Computed values

RuInO4 (space group P21/c), -1.5% biaxial strain in the (001) plane / r²SCAN / mean density of states in a window of roughly ±0.4 eV centred on EF 0.227 states/eV per atom / spin polarisation in the vicinity of the Fermi level 50.66 % / max. atomic spin moment ms 1.931 μ_B / elastic strain energy 4.892 meV atom⁻¹ / half-trace of the in-plane stress tensor (compression negative) -4.191 GPa
As2 Hf1 Sn2 Zr1 (space group I-4m2) / r²SCAN / mean density of states in a window of roughly ±0.4 eV centred on EF 0.411 states/eV per atom / energy relative to the ordered P4mm structure -1.271 meV atom⁻¹
C1 P5 Ta6 (space group Amm2) / r²SCAN / mean density of states in a window of roughly ±0.4 eV centred on EF 0.249 states/eV per atom
As2 Cu1 La1 Na1 Ni1 (space group P-6m2), +0.8% (0001) biaxial strain / r²SCAN-L / mean density of states in a window of roughly ±0.4 eV centred on EF 0.556 states/eV per atom
Ba1 In9 Ir2 (space group P6/mmm) / vdW-DF-cx / mean density of states in a window of roughly ±0.4 eV centred on EF 0.270 states/eV per atom
HfNi6Ge6 (space group P6/mmm), -0.75% biaxial strain in the (0001) plane / HSE12s+SOC / mean density of states in a window of roughly ±0.4 eV centred on EF 0.402 states/eV per atom
Au1 Pd1 Ti8 Zn2 (space group I4/mmm) / HSE06 / mean density of states in a window of roughly ±0.4 eV centred on EF 0.423 states/eV per atom
Au2 Ba3 P4 Zn2 (space group P-3m1), 4 GPa / r²SCAN / mean density of states in a window of roughly ±0.4 eV centred on EF 0.150 states/eV per atom
Mn1 O4 Ta1 (space group P2/c) / PBEsol / mean density of states in a window of roughly ±0.4 eV centred on EF 0.264 states/eV per atom / spin polarisation in the vicinity of the Fermi level 98.29 % / max. atomic spin moment ms 3.572 μ_B
Fe3 La1 O9 Sr2 (space group P-3m1), +1% biaxial strain in (0001), no Poisson relaxation / r²SCAN / mean density of states in a window of roughly ±0.4 eV centred on EF 0.210 states/eV per atom / spin polarisation in the vicinity of the Fermi level -3.46 % / max. atomic spin moment ms 3.561 μ_B / elastic strain energy 2.317 meV atom⁻¹ / half-trace of the in-plane stress tensor (compression negative) 3.658 GPa [experiment: unstrained Fe3 La1 O9 Sr2 (P-3c1): ordered moment 2.53 μB (for Fe, 5 K, neutron powder diffraction)]
Co6 Ge6 Hf1 (space group P6/mmm), -1.6% (10-10) biaxial strain / r²SCAN+rVV10 / mean density of states in a window of roughly ±0.4 eV centred on EF 0.550 states/eV per atom
CuZrF6 (copper(II) hexafluorozirconate) (space group R-3) / mBEEF (remark: doubtful: the average over energy may be far from the value at the Fermi level itself, and can even change the other way) / mean density of states in a window of roughly ±0.4 eV centred on EF 0.335 states/eV per atom
In1 N2 Zr1 (space group Fd-3m) / MS-B86bl / mean density of states in a window of roughly ±0.4 eV centred on EF 0.362 states/eV per atom
CaIr2In9 (space group P6/mmm) / vdW-DF-cx / mean density of states in a window of roughly ±0.4 eV centred on EF 0.324 states/eV per atom
Cd5 P1 Ru6 (space group Immm) / r²SCAN / mean density of states in a window of roughly ±0.4 eV centred on EF 0.796 states/eV per atom / spin polarisation in the vicinity of the Fermi level -19.50 % / max. atomic spin moment ms 1.181 μ_B
Cu4 Ga2 N1 (space group I4_1/amd) / PBEsol / mean density of states in a window of roughly ±0.4 eV centred on EF 0.373 states/eV per atom